Within HSE, VRuNi (P-6m2) is found to have a calculated bandgap energy of 0.00 eV.
Within optB86b-vdW, Cu3Co (R-3m) is found to have a net magnetic moment μ of 0.33 μ_B/atom.
Within PET-OMat-S (machine-learned potential), NiCu (R-3m, #166) (remark: without LO-TO splitting) is found to have a top zone-centre optical mode of 282 cm^-1.
RbLiWO4 (I-4) (-1.2% uniaxial strain along [001]) was studied in DFT-LDA, where its lowest ω_opt(Γ) (< 0 if imaginary) equals 90.93 cm^-1.
ZrTaRu (I4mm, #107) was studied in r2SCAN+SOC, where its electronic density of states near the Fermi level (within about 0.2 eV) equals 0.374 states/eV per atom and its average band velocity magnitude at EF equals 5.832 10⁵ m/s.
L10 TaIr was studied in HSE12s (remark: without LO-TO splitting), where its top zone-centre optical mode equals 180 cm^-1.
Within DFT-LDA, YGa (Cmcm, #63) is found to have an atomic volume of 22.5 Å^3/atom. In the lab, it shows a volume of 23.79 Å³/atom (diffraction).
Within DFT-LDA, Al2RuCu (Fm-3m, #225) (in the Ti2RuCu lattice) is found to have a lowest ω_opt(Γ) (< 0 if imaginary) of 122.5 cm^-1.
Within PET-OMAD-S (machine-learned potential), potassium trichloride (R-3m, #166) is found to have an atomic volume of 38.1 Å^3/atom.
Within r²SCAN, Mg4ZnS5 (R-3m, #166) is found to have an ε(0) of 21.7.
MgY2ScC (P4/mmm, #123) was studied in r2SCAN+SOC, where its formation enthalpy equals -0.38 eV per atom.
Within DFT-LDA, InSn (P21/m, #11) is found to have an electronic density of states near the Fermi level (within about 0.2 eV) of 0.463 states/eV per atom and an average band velocity magnitude at EF of 11.18 10⁵ m/s.
Within MS-B86bl, In4PBi2Sb (P-4m2, #115) is found to have an atomic volume of 34.6 Å^3/atom.
Within GGA-PBEsol, Ag4AuSn (C2, #5) (uniaxially strained by -1.2% along [001]) (remark: without LO-TO splitting) is found to have a top zone-centre optical mode of 167 cm^-1.
Within RS-DDH, weberite-type La3TaO7 (Cmcm, #63) (uniaxially strained by -1% along [100]) is found to have a calculated bandgap energy of 5.58 eV. As measured, unstrained La3TaO7 (orthorhombic weberite, Cmcm) has a band gap of 4.6 eV.
Within MACE-MPA-0 (machine-learned potential), RbKLiBi (P21/m, #11) is found to have an atomic volume of 39.1 Å^3/atom.
Within PET-OMat-S (machine-learned potential), MgZn3CdTe5 (P1, #1) is found to have a formation enthalpy of -0.55 eV per atom.
Within rVV10, BeZnI2Br2 (C2, #5) is found to have a K0 of 12 GPa.
Zr2CoNi (P21/m, #11) ((001) biaxial strain, ε = -0.5%) was studied in r2SCAN+rVV10, where its electronic density of states near the Fermi level (within about 0.2 eV) equals 0.808 states/eV per atom, its E_strain equals 0.406 meV/atom and its mean biaxial stress (tension positive) equals -0.796 GPa.
Within HISS, ZnMg3SeTeS2 (Pmm2) is found to have a calculated bandgap energy of 2.78 eV.
Within GGA-PBEsol, HgIn4As4Se (R3m, #160) is found to have an atomic volume of 28.3 Å^3/atom.
Within r2SCAN+SOC, chalcopyrite InGaAs2 is found to have an atomic volume of 25.4 Å^3/atom.
Within r2SCAN+D3(BJ), Sn2TaSe4Te2 (P3m1) is found to have a mass density of 6.830 g cm⁻³, an average nearest-neighbor distance ⟨dNN⟩ of 2.723 angstrom, a lattice constant a of 3.793 angstrom, a c lattice constant of 19.31 angstrom and a ⟨d⟩ from the Sn site to its 6 NNs of 2.752 angstrom.
Within GGA-PBEsol, Ca2PdSe (R-3m, #166) is found to have a formation enthalpy of -1.14 eV per atom.